## LiBaB<sub>9</sub>O<sub>15</sub> (R-3c, no. 167)
AM05 results
a: 11.074 angstrom
unit-cell parameter c: 17.218 angstrom
experimental value: a = 10.964, c = 17.033 Å (293 K, diffraction)

## antifluorite K<sub>2</sub>Te
optB86b-vdW results
V/N: 44.5 Å^3/atom
experimental value: volume = 45.15 Å³/atom (diffraction)

## GdRh2Si2 (I4/mmm)
optB86b-vdW results
compressional wave velocity v<sub>p</sub>: 5.75 km/s
transverse sound velocity: 3.30 km/s
Debye temp.: 428 K

## LiI (Fm-3m)
optB88-vdW results
a: 5.985 angstrom
experimental value: a = 6 Å (rock salt, X-ray diffraction)